First-principles data

1. AlH3 (aluminum hydride) (Immm): rev-vdW-DF2 computed E_g 1.99 eV [observed: AlH3 (R-3c): optical gap 3.72 eV (powder, UV-vis diffuse reflectance absorption edge)]
2. Al4NAs3 (Amm2): hybrid DFT (HSE06) average volume per atom 19.2 Å³/atom